Task: estimate the rVV10 result for 6R-I2Pb (remark: without LO-TO splitting).
Answer: highest Γ-point phonon frequency 108 cm^-1
Measurements on I2Pb (P-3m1) find a highest zone-centre phonon of 93.97 cm⁻¹ (film, Raman spectroscopy).

Q: What does DFT (r2SCAN) give for zinc-blende SiGe (F-43m) (at 4 GPa) (remark: without LO-TO splitting)?
A: The highest Γ-point phonon frequency is 433 cm^-1.
In experiments on Si0.5Ge0.5 (diamond-type random alloy, Fd-3m), the highest zone-centre phonon is 490 cm⁻¹ (film, 300 K, Raman scattering).

Task: estimate the DFT (PBE) result for TiSiO4 (Cmmm) (-0.75% biaxial strain in the (010) plane) (remark: without LO-TO splitting).
Answer: highest Γ-point phonon frequency 845 cm^-1

Task: estimate the MACE-MPA-0 (machine-learned potential) result for AlInO3 (R3c) (-1.5% uniaxial strain along [11-20]) (remark: without LO-TO splitting).
Answer: highest Γ-point phonon frequency 658 cm^-1